First-principles data

## tetragonal SnHfSi$_2$O$_8$ (I$\bar{4}$m2)
LDA results
CBM effective mass: 0.43 m₀

## wurtzite GaN (P6$_3$mc)
PBE+D3 results
CBM effective mass: 0.17 m₀
expt.: electron mass = 0.2 m_e (wurtzite)

## rhombohedral InSc$_2$YN$_4$ (R3m), biaxially strained by -3.6% in the (0001) plane
GGA-PBEsol results
CBM effective mass: 0.36 m₀

## hexagonal Al$_2$SeS (P6$_3$mc)
PBE+D3(BJ) results
CBM effective mass: 0.49 m₀

## rhombohedral Ga$_2$In$_3$P$_4$As (R3m), uniaxially strained by -0.75% along [0001]
GGA-PBE results
CBM effective mass: 0.04 m₀

## trigonal InCu$_2$ScO$_4$ (P$\bar{3}$m1), uniaxially strained by +1% along [1$\bar{1}$00]
GLLB-SC results
CBM effective mass: 0.51 m₀

## orthorhombic CaCO$_3$ (Pnma), biaxially strained by +1.6% in the (001) plane
GGA-PBE results
CBM effective mass: 1.46 m₀

## monoclinic HfZrSiO$_6$ (P2), uniaxially strained by +1.5% along [010]
LDA results
CBM effective mass: 0.59 m₀